DFT results

In the lab, Ti (hcp alpha phase, P63/mmc) shows a bulk modulus of 114 GPa (compression experiment). Within LDA, Ti (space group Fm-3m, cubic) is found to have a bulk modulus B of 123 GPa.

Within PBEsol, AgZrSi$_2$ (space group P4/nmm, tetragonal) is found to have a bulk modulus B of 132 GPa.

In$_2$TlKCl$_4$ (space group P2/m, monoclinic) was studied in PBEsol, where its bulk modulus B equals 22 GPa.

FeV$_5$ (space group Cmmm, orthorhombic) was studied in PET-OMat-S (machine-learned potential), where its bulk modulus B equals 190 GPa.

Within r²SCAN, PdCo2Pt5Ni2 (space group P2/m) is found to have a bulk modulus B of 223 GPa.

GaRuCl$_6$ (space group R-3, rhombohedral) was studied in r²SCAN, where its bulk modulus B equals 45 GPa.

In$_3$Y$_6$O$_2$ (space group I4/mmm, tetragonal) was studied in PBEsol, where its bulk modulus B equals 72 GPa.

Within MACE-MPA-0 (machine-learned potential), Ta$_8$Si (space group I4/mmm, tetragonal) (remark: doubtful: the cell is unstable against strain in DFT) is found to have a bulk modulus B of 210 GPa.